Calculated properties

crystal & symmetry & case & method & result & lab value \\
\hline
orthorhombic Rb$_3$VSe$_3$S & No. 62 & - & r2SCAN+rVV10 & magnetization M 0.00 μB/atom & - \\
orthorhombic TiO$_2$ (titanium oxide) & No. 61 & - & HSE06 & calculated energy band gap 3.69 eV & TiO2 (anatase, I41/amd): band gap = 3.2 eV \\
tetragonal Ba$_2$Os$_2$Cu$_4$P$_5$ (barium osmium copper phosphide) & No. 139 & - & r2SCAN & heat of formation -0.59 eV per atom & - \\
Bi2Al4O9 & Pbam & (001) surface & r2SCAN & E$_{surf}$ 0.89 J m⁻² & - \\
SrLaInSiO6 & R3 & interstitial H & r2SCAN & binding energy E$_b$ of one inserted H atom -2.99 eV; ΔV on adding one H atom 16.0 Å3; change in total magnetic moment of the cell on adding one H atom 1 μ_B & - \\
monoclinic KGd$_3$O$_2$NI$_3$ & No. 12 & site: Gd3 & PBEsol ΔSCF, scaled to measurement & estimated energy of the first Ce³⁺ 4f–5d absorption band 2.72 eV & - \\
rhombohedral Ti$_5$Fe$_2$Ru$_8$Sn$_2$Si$_3$ & No. 166 & - & HSE06 & calculated E$_g$ (direct) 0.39 eV & - \\
tetragonal Zr$_4$TiGe$_3$ (zirconium titanium germanide) & No. 140 & (100) slab & r2SCAN & E$_{surf}$ 1.93 J m⁻² & - \\
orthorhombic Mg$_{22}$Ti$_6$O$_{27}$ (magnesium titanium oxide) & No. 65 & - & r2SCAN & volumetric mass density 3.99 g/cm^3; energy relative to competing phases 33 meV/atom; cohesive energy per atom 5.45 eV per atom; total DOS at the Fermi energy 0.10 per eV per atom & - \\
tetragonal NaTaPd$_5$ intermetallic & No. 123 & - & r2SCAN & calculated energy band gap 0.00 eV & - \\
Ba3MoO6 & P21/c & - & r2SCANh & calculated energy band gap 3.37 eV & - \\
monoclinic Ga$_2$Si$_2$O$_7$ & No. 15 & - & r2SCAN & magnetization M 0.00 μB/atom & - \\